Computed values

When CrB₄ (space group #71) is calculated with r2SCAN, the a-axis length is 2.849 angstrom, the lattice parameter b is 4.732 angstrom and the c is 5.461 angstrom. Measurements on it find a = 2.872, b = 4.748, c = 5.486 Å (293 K, diffraction, on the paper's own axes).

When N substituting for P (N_P) (site 3 of 4) in Ga₂Al₅P₄As₃ (space group #160) (site fraction 1/16) is calculated with r2SCAN, the a-axis length is 3.904 angstrom, the c is 66.80 angstrom, the ⟨d⟩ from the doped site to its 4 NNs is 2.045 angstrom and the relative change in volume per atom is -2.237 %.

We ran rVV10 on Ga substituting for Pb (Ga_Pb) in In₂PbCl₂Br₂ (space group #2) (site fraction 1/5) and found that its a-axis length is 4.339 angstrom, its lattice parameter b is 7.094 angstrom, its c is 8.319 angstrom, its ⟨d⟩ from the doped site to its 6 NNs is 2.715 angstrom and its relative change in volume per atom is -4.123 %.

We ran r2SCAN+rVV10 on ordered PbS₀.₇₅Se₀.₂₅ (space group #10) and found that its a-axis length is 8.476 angstrom, its lattice parameter b is 5.992 angstrom and its c is 9.477 angstrom.

When Ag substituting for V in Zn3V2O8 (space group Cmce) (1 in 4) is calculated with r2SCAN, the a-axis length is 6.072 angstrom, the lattice parameter b is 11.74 angstrom, the c is 8.350 angstrom, the ⟨d⟩ from the doped site to its 4 NNs is 2.052 angstrom and the relative change in volume per atom is 3.357 %.

When Cs₃GaF₆ (space group #148) is calculated with HSE06, the a-axis length is 6.782 angstrom, the c is 15.97 angstrom, the crystallographic density Dx is 4.561 g cm⁻³, the mean distance to the closest neighbouring atom is 2.239 angstrom and the minimum atomic pair distance r_min is 1.911 angstrom.

When Ir substituting for Be (Ir_Be) in orthorhombic BeSiN₂ (site fraction 1/8) is calculated with HSE06, the a-axis length is 5.029 angstrom, the lattice parameter b is 5.820 angstrom, the c is 4.746 angstrom, the ⟨d⟩ from the doped site to its 4 NNs is 2.078 angstrom and the relative change in volume per atom is 4.864 %.

When Zn substituting for Al (Zn_Al) in Nb₃Al₂C (space group #213) (6.25% Zn-doped) is calculated with r2SCAN, the a-axis length is 7.092 angstrom, the ⟨d⟩ from the doped site to its 12 NNs is 2.872 angstrom and the relative change in volume per atom is -0.115 %.